Computed values

Formula; Symmetry; Case; expt.; Theory; Remark; Result
MnFe4Ga; P-1; (12-2) surface; -; r2SCAN meta-GGA; -; workfunction 4.56 eV
Ruddlesden-Popper Sr₃Cr₂O₇; -; -; -; r2SCAN meta-GGA; -; "largest site-resolved magnetic moment 1.59 Bohr magnetons; net magnetization 0.00 T; absolute spin polarisation at the Fermi level 0.00 %"
MgNi₂O₄; I4₁/amd; -; -; HSE06 hybrid DFT; the magnetic order is undecided; "largest site-resolved magnetic moment 0.86 Bohr magnetons; net magnetization 0.34 T; energy change from FM to the most stable non-FM ordering 0.0 meV per magnetic atom"
Ag₂MgSiSe₃S(001); Cm; -; -; r2SCAN meta-GGA; may be polar; E_surf 1.02 J/m²
CaMg₂P₂; P3̄m1; -; -; HSE06 hybrid DFT; -; calculated min. direct gap 3.20 eV
Sr2IrO4; I4/mmm; -; -; r2SCAN meta-GGA; -; formation enthalpy -2.17 eV per atom
CaCr₂Se₄; P2/m; -; -; r2SCAN meta-GGA; the magnetic order is undecided; "largest site-resolved magnetic moment 2.97 Bohr magnetons; net magnetization 0.44 T; energy change from FM to the most stable non-FM ordering 0.0 meV per magnetic atom"
K₂LiAlH₆; R3̄m; -; -; r2SCAN meta-GGA; -; "average E_des (full H₂ desorption) 1.10 eV per molecule; total releasable H₂ content by weight 5.12 %"
Nb₄FeP(110); I422; -; -; r2SCAN meta-GGA; -; E_surf 2.59 J/m²
Ag3SbTe3; R-3; -; -; r2SCAN+rVV10; -; net magnetic moment μ 0.00 μB per atom
CaCu₂Se₂; P3̄m1; -; -; derived from r2SCAN and from AFQMC on cohesion (with the RPA's size correction); -; volumetric cohesive energy from auxiliary-field quantum Monte Carlo 0.1937 eV/Å³
LaBi₂O₄Cl; P4/mmm; -; -; r2SCAN meta-GGA; -; "shear modulus μ 31 GPa; E-modulus 81 GPa"
3R-CuGaO₂; -; -; band gap 2.55 eV (powder, optical absorption); HSE06 hybrid DFT; -; calculated VBM–CBM gap 2.45 eV
MgHgSi₂P₄; I4̄; -; -; r2SCAN meta-GGA; -; "theoretical density 4.01 g/cm³; decomposition energy ΔEd (compound minus competing phases) -5 meV per atom; cohesive energy 3.46 eV per atom"
CaCdTe₂; I4̄2d; -; -; HSE06 with spin-orbit coupling; -; "difference between the direct and fundamental band gaps (HSE06+SOC) 0.00 eV; HSE06 band gap reduction due to spin-orbit coupling 0.22 eV"
Ba₃Fe₂Ga₂Al₂O₁₂; P2₁; -; -; r2SCAN+U; -; formation enthalpy -2.68 eV per atom
HfRhZn; Pnma; -; -; r2SCAN meta-GGA; -; formation enthalpy -0.69 eV per atom
Al₂CS; R3̄m; scheme: MBD-FI, parts: layers; -; HSE06+TS (on r2SCAN+rVV10's structures); -; HSE06 exfoliation energy E_exf with TS dispersion correction 29.2 meV/Å²
BaYSi₄N₇; P6₃mc; -; density 4.634 g/cm³ (powder, from X-ray cell); r2SCAN+rVV10; -; "theoretical density 4.65 g/cm³; decomposition energy ΔEd (compound minus competing phases) -21 meV per atom; cohesive energy 6.12 eV per atom"
CuSn₂As₃; Cc; -; -; r2SCAN meta-GGA; -; "shear modulus μ 33 GPa; E-modulus 83 GPa"
CeNi₆Zn₆; Immm; -; -; revTPSS; -; formation enthalpy -0.26 eV per atom
Na2SO4; Cmcm; -; Na2SO4 (Fddd): cohesive energy 2877.2 kJ/mol (enthalpy of atomisation at 298 K); AFQMC on cohesion (with the RPA's size correction); -; "atomisation energy per atom calculated with AFQMC 4.29 eV per atom; ratio of the correlation contribution to the total cohesive energy 42 %"
LuGaO3; P63cm; (11-20) surface; -; r2SCAN meta-GGA; -; E_surf 1.03 J/m²
Bi₂NiO₆; P4₂/mnm; -; -; r2SCAN+DMFT at 600 K, paramagnetic; -; "maximum root-mean-square z component of the instantaneous local moment in DMFT 1.86 Bohr magnetons; largest screened local moment along one axis from paramagnetic DMFT 1.80 Bohr magnetons; paramagnetic DFT+DMFT gap 0.0 eV"